DFT results

| Crystal | Space group | Case | Theory | Result | measured |
|---|---|---|---|---|---|
| VMnLiF6 | P42nm | - | DFT (PBEsol) | atomic volume 11.5 Å3/atom | volume 11.72 Å³/atom (293 K, diffraction) |
| ordered CdTe0.25Se0.5S0.25 | P-42m | - | PW91 | E_form -0.58 eV per atom | - |
| Ca3AsF3 | Pm-3m | - | PBE0@PBE | calculated direct band gap 3.978 eV | - |
| ordered W0.5Mo0.5S1.5Se0.5 | Cm | +6.75% shear strain between [001] and [010] | MACE-MPA-0+D3(BJ) (machine-learned potential) | ΔE vs. the undeformed cell 26.71 meV atom⁻¹; τ 6.754 GPa | - |
| ferroelectric LiNbO3 | R3c | - | DFT (PBEsol) | lattice parameter a 5.134 Å; lattice parameter c 13.83 Å; volumetric mass density 4.667 g/cm^3; mean nearest-neighbour distance 1.917 Å; shortest Li–neighbor distance in the first coordination shell 2.050 Å; maximum first-shell Li–neighbour separation r_max 2.239 Å | a = 5.151, c = 13.867 Å (powder XRD of ground crystal), density 4.64 g/cm³ (trigonal 3m, single crystal) |
| Al2ScYN4 | C2/m | - | PBE0 | calculated direct band gap 3.590 eV | - |
| VTaTi2S8 | Cmm2 | +1.5% biaxial strain in the (100) plane | DFT (PBEsol) | lattice parameter a 8.173 Å; unit cell dimension b 8.393 Å; lattice parameter c 6.699 Å; volumetric mass density 4.221 g/cm^3; mean nearest-neighbour distance 2.345 Å; shortest V–neighbor distance in the first coordination shell 2.289 Å | - |
| Si11C | Pm | - | DFT (PBE) | calculated band gap 0.00 eV | - |